- Ca<sub>8</sub>In<sub>16</sub>O<sub>31</sub>Te in R3m, ISPIN = 1: r2SCANh mass per unit volume 5.71 g cm⁻³
- low-pressure Mg<sub>3</sub>BN<sub>3</sub>: PBEsol mean atomic volume 12.4 A^3/atom [observed: volume 12.46 Å³/atom (diffraction)]
- DyTiO<sub>3</sub>Cl in C2/m: the study of doping limits (r2SCAN, against HSE06's band edges) E<sub>C</sub> − E<sub>F</sub> at the n-type doping limit -0.27 eV, Fermi-level limit for hole doping, measured upward from the top of the valence band 1.69 eV, lower of the n-type and p-type doping limits -0.27 eV
- Cs<sub>2</sub>K<sub>2</sub>Au in P4/mmm: r2SCAN elongation of the Wulff shape 1, equilibrium crystal shape (ECS) flatness 1, fractional area of the dominant set of symmetry-equivalent faces on the Wulff polyhedron 40 %
- beta-ZnP<sub>2</sub>: r2SCAN clamped-ion permittivity ε<sub>∞</sub> computed with the r2SCAN functional 9.06
- ordered W<sub>0.5</sub>Mo<sub>0.5</sub> (331) in Fd-3m: r2SCAN work function Φ 4.31 eV
- Be2Ge2As3P in C2, Ge on As's site: a hydrogen-like model (on r2SCAN's band mass) (remark: a hydrogen-like estimate) acceptor energy level E<sub>A</sub> measured from the top of the valence band 0.04 eV, depth of the deepest CTL from the closest band edge 0.04 eV
- Ba<sub>24</sub>Sr<sub>7</sub>LaO<sub>32</sub> in R3m: r2SCAN0 calculated VBM–CBM gap 0.00 eV